| formula | space group | system | theory | remark | result | experiment |
|---|---|---|---|---|---|---|
| Cu2SnMoS6 | R3, no. 146 | - | r2SCAN | doubtful: it includes the strain energy of another functional's geometry | ΔH_f -0.39 eV/atom | - |
| Al5As2Sb3 | I-4m2 | +1.5% biaxial strain in the (001) plane | PBE+D3(BJ) | - | softest optical mode frequency at q = 0 (negative if unstable) 55.45 cm^-1 | - |
| BiScS3 | - | 2D sheet | PBE+D3(BJ) | - | valence band maximum below the vacuum level 6.51 eV | - |
| MnMgSe2 | R3m, no. 160 | - | r2SCAN | not the ground state | largest local spin magnetic moment μ_spin 4.369 Bohr magnetons | - |
| PtNiGeSi | P2_1/m, no. 11 | +6.75% shear strain between [001] and [010] | PBE | - | electronic DOS in a window of about ±0.2 eV centered on the Fermi energy 0.373 states/eV per atom; energy difference ΔE with respect to the unstrained lattice 12.11 meV atom⁻¹; shearing stress 3.866 GPa | - |
| Sn2CGe | R3m, no. 160 | - | PET-MAD-S 1.6 (machine-learned potential) | - | softest optical mode frequency at q = 0 (negative if unstable) 32.08 cm^-1 | - |
| MgCdCoO3 | P3m1, no. 156 | - | PBEsol | - | volume per atom 12.9 Å³ per atom | - |
| wurtzite HgSe | P6_3mc, no. 186 | - | MACE-MPA-0+D3(BJ) (machine-learned potential) | - | bulk elastic modulus 44 GPa | HgSe (F-43m): bulk modulus 50 GPa |
| In3Al2AsSb4 | R3m, no. 160 | - | PBE | - | volume per atom 32.8 Å³ per atom | - |
| ZnHgSeTe | Pmm2 | +0.5% biaxial strain in the (100) plane | Stillinger-Weber (force field) | without LO-TO splitting | highest-frequency Γ mode without LO–TO splitting 302 cm^-1 | - |
| In2PAs | R3m | +2.4% biaxial strain in the (11-20) plane | PBE | - | a 4.356 Å; unit cell dimension c 21.55 Å; crystallographic density D_x 4.812 g cm⁻³; average nearest-neighbor distance 2.636 Å; shortest In nearest-neighbour distance 2.625 Å; longest center-to-vertex distance in the In coordination polyhedron 2.722 Å | - |
| YScIn2N4 | Fmmm | - | PBE | - | harmonic average of the effective mass of holes over crystal directions 0.493 m₀; relative energy vs. the Pmm2 ordering with 46% heteroatomic pairs 8.402 meV atom⁻¹ | - |